Computed values

MnGeP2 chalcopyrite by vdW-DF2 → cell parameter a 5.672 Å, unit cell dimension c 10.982 Å
Bi12SiO20 (I23) by LAK → cell parameter a 10.313 Å [experiment: a = 10.1 Å (cubic, single crystal)]
GaN by vdW-DF3-opt2 → cell parameter a 3.201 Å, unit cell dimension c 5.220 Å [experiment: a = 3.189, c = 5.186 Å (wurtzite, quoted experimental value)]
GdPt (Pnma, No. 62) by RPBE → cell parameter a 7.269 Å, cell length b 4.563 Å, unit cell dimension c 5.697 Å [experiment: a = 7.088, b = 4.499, c = 5.591 Å (polycrystal, diffraction, on the paper's own axes)]
antifluorite Na2Se (Fm-3m, No. 225) by vdW-DF-cx → cell parameter a 6.841 Å [experiment: a = 6.81 Å (fluorite, X-ray diffraction)]
α-CaH2 by vdW-DF2 → cell parameter a 5.973 Å, cell length b 3.585 Å, unit cell dimension c 6.847 Å [experiment: a = 5.945, b = 3.592, c = 6.805 Å (powder X-ray diffraction, on the paper's own axes)]
fluorite-type LaH2 by r²SCAN → cell parameter a 5.673 Å [experiment: a = 5.663 Å]
YCl3 (C2/m, No. 12) by revPBE+D3 → cell parameter a 6.829 Å, cell length b 11.789 Å, unit cell dimension c 6.303 Å, unit-cell angle β 111.17 degrees [experiment: a = 6.92, b = 11.94, c = 6.44 Å (diffraction, on the paper's own axes)]
CuAlTe2 (I-42d) by optB88-vdW → cell parameter a 6.089 Å, unit cell dimension c 12.099 Å [experiment: a = 5.976, c = 11.8 Å (chalcopyrite, 298 K)]
monoclinic MoO2 by revPBE → cell parameter a 5.608 Å, cell length b 4.918 Å, unit cell dimension c 5.696 Å, unit-cell angle β 120.26 degrees [experiment: a = 4.86, c = 2.79 Å (distorted rutile, rutile-type subcell of distorted structure, on the paper's own axes)]
K4Nb2S11 (Pca21, No. 29) by PBEsol → cell parameter a 13.142 Å, cell length b 7.421 Å, unit cell dimension c 17.790 Å [experiment: a = 13.107, b = 7.471, c = 17.966 Å (293 K, diffraction, on the paper's own axes)]
spinel ZnFe2O4 by PBE+U → cell parameter a 8.548 Å [experiment: a = 8.455 Å (polycrystal, XRD)]
KBH4 (P42/nmc) by BEEF-vdW → cell parameter a 4.808 Å, unit cell dimension c 6.716 Å [experiment: a = 4.684, c = 6.571 Å (low-temperature tetragonal, below 197 K)]
phenacite-type Zn2GeO4 by r²SCAN+D3 → cell parameter a 14.204 Å, unit cell dimension c 9.496 Å [experiment: a = 14.233, c = 9.526 Å (undoped, XRD Rietveld refinement)]
fluorite-type SrF2 by PBE0 → cell parameter a 5.807 Å [experiment: a = 5.8 Å (300 K)]
Re4Si7 (Cm, No. 8) by HSEsol → cell parameter a 22.981 Å, cell length b 3.111 Å, unit cell dimension c 8.240 Å, unit-cell angle β 92.79 degrees